1. Bi2FeCrO6 (space group R3), (01-12) surface: r2SCAN+U E_surf 0.77 J m-2
2. copper indium aluminum telluride CuInAlTe₄ (space group P4/nmm, tetragonal): r2SCAN+rVV10 density 6.30 g/cm3, energy above the convex hull of competing phases 164 meV/atom, energy of cohesion 3.15 eV per atom, density of states at the Fermi energy 0.27 per eV per atom
3. neodymium manganese titanium oxide Nd₂MnTiO₆ (space group P2₁/c, monoclinic): r2SCAN volume 12.4 Å^3/atom
4. copper nickel oxide Cu₃NiO₄ (space group P1̄, triclinic): r2SCAN+U ΔHf -0.90 eV per atom
5. magnesium aluminum vanadium oxide Mg₁₉Al₂V₆O₂₈ (space group R3, rhombohedral): r2SCAN+U magnetization M 0.00 μ_B/atom
6. intermetallic Cr₃Ga (space group Pm3̄n, cubic): r2SCAN largest atomic magnetic moment 2.96 μ_B, volume magnetization μ0M 0.00 T, magnitude of the spin polarization at the Fermi level 0.00 %, E(lowest non-FM order) − E(FM) -204 meV per magnetic atom
7. aluminum ruthenium vanadium oxide AlRuVO₅ (space group Cc, monoclinic): r2SCAN+U volume 9.9 Å^3/atom
8. lead scandium osmium oxide Pb₂ScOsO₆ (space group R3, rhombohedral): r2SCAN modulus of elasticity in shear 21 GPa, modulus of elasticity 50 GPa
9. tin silicide SnSi₅ (space group P2₁/m, monoclinic): r2SCAN ΔHf 0.05 eV per atom
10. CuSe (space group P4/nmm), no spin: r2SCAN+rVV10 volume 18.9 Å^3/atom [experiment: CuSe (P63/mmc): volume 19.31 Å³/atom (diffraction)]
11. intermetallic Ta₂₄Os₅Au₃(011) surface (space group C222, orthorhombic): r2SCAN E_vac − EF 4.12 eV
12. cubic La₂O₃ (space group Ia3̄, cubic): HSE06 calculated smallest direct band-gap energy Eg,dir 5.09 eV, calculated electronic band gap Eg with SOC included 4.91 eV [experiment: La2O3 (C-form, Ia-3): optical gap 5.6 eV (film, onset of strong absorption, UV absorption edge)]
13. Al₄SbAs₃ (space group P4̄3m, cubic): r2SCAN+rVV10 magnetization M 0.00 μ_B/atom
14. sodium lead promethium oxide NaPb₃PmO₅ (space group Pmna, orthorhombic): r2SCAN volume 18.4 Å^3/atom
15. intermetallic Mg₃Ru₂In₅ (space group P2₁, monoclinic): r2SCAN magnetization M 0.00 μ_B/atom
16. barium chromium manganese phosphide Ba₂CrMn₃P₄ (space group P4₂/mcm, tetragonal): HSE06 calculated E_gap 0.00 eV
17. chromium cobalt phosphide CrCoP (space group Pnma, orthorhombic): r2SCAN ΔHf -0.56 eV per atom
18. Mn3C (space group P6322): r2SCAN largest atomic magnetic moment 2.91 μ_B, volume magnetization μ0M 0.00 T, magnitude of the spin polarization at the Fermi level 0.00 %, E(lowest non-FM order) − E(FM) -67 meV per magnetic atom
19. Ge₅Se₄S (space group Cmcm, orthorhombic): r2SCAN+rVV10 volume 25.8 Å^3/atom
20. scandium technetium oxide ScTcO₄ (space group I4₁md, tetragonal): HSE06 calculated smallest direct band-gap energy Eg,dir 0.78 eV
21. nickel aluminum germanide NiAlGe₂ (space group P3m1, trigonal): r2SCAN ΔHf -0.32 eV per atom
22. cobalt nickel boride CoNiB (space group P4/mbm, tetragonal), (310) facet: r2SCAN E_surf 2.81 J m-2
23. Zn2AlO2(AsO4) (space group P21/m): r2SCAN+rVV10 ΔHf -2.00 eV per atom
24. SrZnO2 (space group Cmcm): r2SCAN+U density 5.58 g/cm3
25. niobium tungsten boride NbWB₂ (space group I4₁md, tetragonal): r2SCAN volume 10.8 Å^3/atom
26. tantalum cobalt boride Ta₃CoB₃ (space group Cmcm, orthorhombic), (010) facet: r2SCAN E_surf 3.55 J m-2
27. Mn8Si (space group R-3): r2SCAN largest atomic magnetic moment 3.76 μ_B, volume magnetization μ0M 0.00 T, magnitude of the spin polarization at the Fermi level 0.00 %
28. GeSi2Te5 (space group Cmcm): r2SCAN+rVV10 ΔHf -0.03 eV per atom
29. lanthanum titanium nitride La₃Ti₂N₆ (space group I4/mmm, tetragonal): r2SCAN ΔHf -1.63 eV per atom
30. barium molybdenum oxide BaMoO₃ (space group Pn3̄, cubic): r2SCAN magnetization M 0.15 μ_B/atom
31. chromium ruthenium silicide CrRu₃Si₄ (space group R3, rhombohedral): r2SCAN density 7.55 g/cm3, energy above the convex hull of competing phases 8 meV/atom, energy of cohesion 5.68 eV per atom, density of states at the Fermi energy 0.21 per eV per atom
32. scheelite-type MoBaO₄: r2SCAN calculated E_gap 4.51 eV [experiment: optical gap 4.47 eV (scheelite, powder, ball-milled 30 min at 850 rpm, crystallite size 27 nm, UV-Vis absorption)]